DFT results

crystal; space group; system; functional; remark; net magnetic moment [μB/atom]; experimental value
TbPdAl₅; P4/mmm, tetragonal; -; PBEsol+SOC; -; 0.80; -
Heusler MnIr₂Ga; -; -; AM05; -; 1.01; -
HfFe₂; Fd-3m, cubic; parallel magnetic moments; WC; -; 1.03; HfFe2 (Fd-3m): net moment 1.12 μB/atom (at 4.2 K)
CuAl2O4; Fd-3m; -; OFR2; -; 0.14; -
Co₆CuAg; Pmm2, orthorhombic; pressure: 10 GPa; hybrid DFT (HSE06); doubtful: the cells may be in different spin or electronic states, so their differences needn't come from the stated change; 1.44; -
Sc₂MnMoO₆; R3, rhombohedral; -; DFT (PBEsol); doubtful; 0.30; -
Nb₂IrCo; R-3m, rhombohedral; -; HSE12s; -; 0.22; -
YbMn₂Sn₂; I4/mmm, tetragonal; lattice fixed to that of YbMn₂Ge₂; PBEsol+SOC; 4f moments left out; 0.75; -
Zr₄Ir₂Co; R-3m, rhombohedral; biaxial ε_∥ = -2%, (0001) plane; DFT (r2SCAN); -; 0.17; -
Co₄Ag₃; I4/mmm, tetragonal; lattice fixed to that of Ir₄Ag₃; DFT (PBEsol); -; 0.97; -
Co₂Ir₃Al₄; Pmmm, orthorhombic; parallel magnetic moments; DFT (LDA); -; 0.38; -
MnPd4Cu; P-1; -; DFT (r2SCAN); -; 0.00; -